Calculated properties

Measurements on CoSi (P213) find a bulk modulus of 207 GPa.
Task: estimate the GFN1-xTB (tight binding) result for FeSi-type CoSi.
Answer: K0 195 GPa

Q: What does PBE give for tetragonal CaWO4 (under biaxial strain of -2% in the (001) plane)?
A: The average in-plane stress (σxx + σyy)/2 (tensile > 0) is -3.438 GPa.

Task: estimate the PBE result for chalcopyrite AgAlTe2 (under biaxial strain of -0.8% in the (001) plane) (remark: doubtful).
Answer: ε∞ (isotropic average) 8.881 and orientationally averaged refractive index in the long-wavelength limit 2.980

Q: What does optB88-vdW give for InSc2AlN4 (P3m1)?
A: The hole effective mass (harmonic mean over directions) is 0.811 m_e.

Experiment gives unstrained WMoC2 (hexagonal, P-6m2) a band gap of 0 eV (a metal, no gap).
Task: estimate the r2SCAN result for WMoC2 (Pmm2) (+1.6% uniaxial strain along [010]).
Answer: calculated bandgap energy 0.0 eV

Task: estimate the r2SCAN+rVV10 result for PbVSe3 (Pm-3m) (remark: not the ground state; doubtful: it includes the strain energy of another functional's geometry).
Answer: E_f -0.4 eV/atom

Task: estimate the PET-MAD-S 1.6 (machine-learned potential) result for Os2InZn4Ga (R-3m).
Answer: V/N 15 Å^3/atom

Q: What does MACE-MPA-0 (machine-learned potential) give for ordered Zr0.5Hf0.5O2 (I-4m2)?
A: The G_Hill is 37.96 GPa, the E_VRH is 105.5 GPa, the second-order elastic constant C11 is 279.0 GPa, the second-order elastic constant C12 is 104.0 GPa, the second-order elastic constant C13 is 119.7 GPa and the second-order elastic constant C33 is 203.7 GPa.

Q: What does LDA give for PbZnTe2 (R-3m)?
A: The density of electronic states g(E) within roughly 0.2 eV on either side of the Fermi level is 0.179 states/eV per atom, the mean Fermi velocity ⟨vF⟩ is 6.226 10⁵ m/s, the G_Hill is 25.62 GPa, the E_VRH is 67.73 GPa, the second-order elastic constant C11 is 89.51 GPa and the second-order elastic constant C12 is 45.93 GPa.

Task: estimate the PBE+D3(BJ) result for Mo2S3Se (Imm2) (+3% biaxial strain in the (001) plane, other dimensions held).
Answer: mean NN distance 2.422 Å, min. S–1NN distance 2.389 Å and maximum distance from S to its first-shell neighbors 2.427 Å

Task: estimate the WC result for Tl3CeF6 (Fm-3m) (pressure: 2 GPa).
Answer: net magnetization 0.1 μ_B/atom

Q: What does LAK give for MnFe2Ni9 (Cmmm) (biaxially strained by +3% in the (100) plane, cell otherwise fixed)?
A: The net magnetization is 1.4 μ_B/atom.

Task: estimate the r2SCAN result for ZrPtS4 (P2/m).
Answer: hole effective mass (harmonic mean over directions) 0.575 m_e

Task: estimate the PET-OMat-S (machine-learned potential) result for In4ScSbAs5N (P3m1) (remark: without LO-TO splitting).
Answer: highest phonon wavenumber at q = 0 (without LO–TO splitting) 555 1/cm

Task: estimate the r2SCAN result for TaNbC2 (P4/mmm) (on the lattice of TaNbN2).
Answer: calculated bandgap energy 0.0 eV

Q: What does r2SCAN give for PdNi6AgIn4 (Pmm2)?
A: The V/N is 16 Å^3/atom.

Q: What does r2SCAN give for YAu2Tl (Fm-3m) (pressure: 1 GPa)?
A: The V/N is 22 Å^3/atom.

Task: estimate the rev-vdW-DF2 result for Ga2Se2Te (R3m).
Answer: E_f -0.3 eV/atom

Q: What does PBE give for LaCo9P4 (I4/mcm)?
A: The net magnetization is 0.5 μ_B/atom.

Q: What does rVV10 give for Sn4Ge4Te9S3 (P1) (-3% uniaxial strain along [100]) (remark: doubtful: the k-points may have missed a band edge, or a crossing of bands)?
A: The calculated bandgap energy is 0.2 eV.

Task: estimate the MACE-MPA-0 (machine-learned potential) result for AuAgCd2 (Pmm2).
Answer: K0 72 GPa

Q: What does EAM (force field) give for A15 Zr3Au (under biaxial strain of -2% in the (110) plane)?
A: The strain energy is 4.669 meV/atom and the average in-plane stress (σxx + σyy)/2 (tensile > 0) is -1.690 GPa.

Task: estimate the PBE result for MnAl2Te4 (I-42m).
Answer: CBM effective mass 0.70 m_e

Task: estimate the LDA result for NiAs-type NiBi (-2% [0001] uniaxial strain).
Answer: density of electronic states g(E) within roughly 0.2 eV on either side of the Fermi level 0.621 states/eV per atom, mean Fermi velocity ⟨vF⟩ 6.361 10⁵ m/s, strain energy 2.493 meV/atom and uniaxial stress σ (positive in tension) -2.387 GPa

Q: What does SevenNet-0 (machine-learned potential) give for PbSO4 (Pmn21)?
A: The softest optical mode frequency at q = 0 (negative if unstable) is 32.58 1/cm.

Task: estimate the TPSS result for ordered Sn0.5Si0.5O2 (I41md) (remark: doubtful: it includes the strain energy of another functional's geometry).
Answer: E_f -2.1 eV/atom

Task: estimate the PBE result for Sc2Ag5Al (R-3m) (-3% [11-20] uniaxial strain).
Answer: unit-cell parameter c 23.10 Å, calculated density 7.423 g/cc, mean NN distance 2.839 Å, min. Sc–1NN distance 2.844 Å, maximum distance from Sc to its first-shell neighbors 3.509 Å and mean transverse strain ε_trans 1.508 %

Q: What does PBE give for a 2D slab of CdInAlSe4?
A: The E_f is -0.6 eV/atom.

Q: What does PBEsol give for Sn2TiNbO6 (P4/mmm)?
A: The density of electronic states g(E) within roughly 0.2 eV on either side of the Fermi level is 0.268 states/eV per atom and the spin polarization near EF is 4.92 %.

In the lab, PtFe (P4/mmm) shows a volume of 13.70 Å³/atom (diffraction).
Task: estimate the PBE result for L10 PtFe (P4/mmm).
Answer: V/N 14 Å^3/atom

As measured, unstrained HgSe (F-43m) has a volume of 27.98 Å³/atom (diffraction).
Task: estimate the r2SCAN result for zinc blende HgSe (under biaxial strain of -2.4% in the (111) plane).
Answer: V/N 29 Å^3/atom

Experimentally, AlP (F-43m) has a bulk modulus of 95 GPa.
Task: estimate the PBEsol result for wurtzite AlP.
Answer: K0 87 GPa